DFT results

[non-SCC DFTB+LJ (tight binding)] monoclinic C18H12N2O2 (space group #5), at 2 GPa: computed band gap = 3.4 eV
[r²SCAN] orthorhombic SnGe3S4 (space group #47): enthalpy of formation = -0.2 eV per atom
[HSE06] Ni2SiO4 (space group Fd-3m), -1% uniaxial strain along [111]: V/N = 9 Å3/atom [experiment: unstrained Ni2SiO4 (Fd-3m): volume = 9.30 Å³/atom (293 K, diffraction)]
[rev-vdW-DF2] trigonal ZrV3S5Te3 (space group #156) (remark: doubtful): enthalpy of formation = -0.8 eV per atom
[PET-MAD-S 1.6 (machine-learned potential)] orthorhombic Cd3ZnS2Te2 (space group #25) (remark: without LO-TO splitting): highest-frequency Γ mode without LO–TO splitting = 268 cm^-1
[vdW-DF-cx] rhombohedral Cs4HgP2 (space group #166): effective mass of electrons = 0.33 m₀
[WC] cubic ScIrCoSn (space group #216) (remark: doubtful: it includes the strain energy of another functional's geometry): enthalpy of formation = -0.5 eV per atom
[HSE06] cubic CsHg (space group #221): V/N = 52 Å3/atom
[PBEsol] Ni3PdRu4Bi8 (space group P-3m1): V/N = 20 Å3/atom
[OFR2] YRu2P2 (space group P4/nmm) (remark: doubtful: it includes the strain energy of another functional's geometry): enthalpy of formation = -1.0 eV per atom
[PBEsol] rhombohedral KUF6 (space group #148): second-order elastic constant C44 = 4.20 GPa, Poisson's ratio (Voigt–Reuss–Hill average) = 0.285, isotropic aggregate VP = 2.005 km s⁻¹, S-wave velocity of the polycrystalline material = 1.100 km s⁻¹, θD from elastic constants = 142.5 K
[PBEsol+U] rhombohedral LiAlS2 (space group #166) (remark: doubtful): hole conductivity effective mass (directional harmonic mean) = 0.762 m₀
[SevenNet-l3i5 (machine-learned potential)] rhombohedral Ni2AgCu3Al2 (space group #160): second-order elastic constant C11 = 221.3 GPa, second-order elastic constant C12 = 112.4 GPa, second-order elastic constant C13 = 94.59 GPa, second-order elastic constant C33 = 211.9 GPa, second-order elastic constant C44 = 22.79 GPa
[r²SCAN] tetragonal LaPtPb2Si (space group #107), +1.2% uniaxial strain along [110]: avg. transverse strain εT = -0.403 %
[PET-OMAD-S (machine-learned potential)] MgIn2CdCl6 (space group R3): V/N = 25 Å3/atom
[r2SCAN+D3(BJ)] orthorhombic CO2 (space group #62), at 1 GPa: lowest Γ-point phonon frequency excluding acoustic modes (imaginary reported as negative) = 53.06 cm^-1
[LDA] hexagonal YSe (space group #186): N(E) within ~0.2 eV of EF = 1.820 states/eV per atom, Fermi velocity averaged over the Fermi surface = 1.624 10⁵ m/s
[r²SCAN] cubic VRe (space group #221): enthalpy of formation = -0.4 eV per atom
[r²SCAN] tetragonal LuGa2Al2 (space group #139), +2% biaxial strain in the (001) plane (remark: doubtful): E_strained − E_unstrained = 5.900 meV per atom
[rVV10] rhombohedral GeBi2Te4 (space group #166), -1% biaxial strain in the (10-10) plane: V/N = 34 Å3/atom [experiment: unstrained GeBi2Te4 (R-3m): volume = 29.61 Å³/atom (diffraction)]
[PBEsol] tetragonal TlHBr2 (space group #140): enthalpy of formation = -0.7 eV per atom
[PET-OMat-S (machine-learned potential)] hexagonal Mn2CSb (space group #194): lowest Γ-point phonon frequency excluding acoustic modes (imaginary reported as negative) = 34.70 cm^-1
[MS2] rhombohedral Pt (space group #166): N(E) within ~0.2 eV of EF = 1.741 states/eV per atom, Fermi velocity averaged over the Fermi surface = 3.726 10⁵ m/s
[PBEsol] monoclinic Cd8SeS3Te4 (space group #6), at 3 GPa (remark: doubtful: the gap is so narrow that the bands may be crossed or inverted): computed lowest direct bandgap = 0.017 eV